Formula & Space group & Case & Functional & Remark & Result & experiment \\
\hline
rhombohedral Nb$_{2}$Ta$_{2}$Li$_{2}$AgKO$_{12}$ & R3 & - & MACE-MPA-0 (machine-learned potential) & - & energy of formation -2.53 eV per atom & - \\
rock salt hafnium nitride & Fm$\bar{3}$m & (0 0 1)-oriented surface, 11.3 Å slab & DFT (PBE) & - & density of states within about 0.2 eV of the Fermi level 0.315 states/eV per atom & - \\
tetragonal BeLiAs & P4/nmm & (1 0 0)-oriented surface, 9.4 Å slab & HSE06@PBE & - & ionization potential 4.55 eV & - \\
monoclinic MoTa$_{4}$S$_{10}$ & Cm & 2D slab, thickness of 2 layers & DFT-LDA & - & work function 6.10 eV & - \\
D022 vanadium trialuminide & - & (1 0 0)-oriented surface, 7.5 Å slab & MACE-MPA-0 (machine-learned potential) & - & surface energy 1.70 J/m² & - \\
tetragonal As$_{2}$S$_{2}$Se & I4$_{1}$md & - & PBE0@PBE & - & calculated band gap 3.10 eV & As2S2Se (amorphous): optical gap = 2.1 eV \\
Bi2Sb2S3Te3 & - & Cl substituting for S (next to 3 Sb) in a sheet, 1 in 6 & DFT (PBEsol) & doubtful & net spin moment of the cell 0.298 μB; largest spin moment on one atom 0.021 μB & - \\
wurtzite cadmium telluride & - & (10$\bar{1}$0)-oriented surface, 16.2 Å slab & DFT (PBE) & - & calculated smallest direct gap 1.066 eV & CdTe (P63mc): band gap = 1.47 eV (film, UV-Vis absorption) \\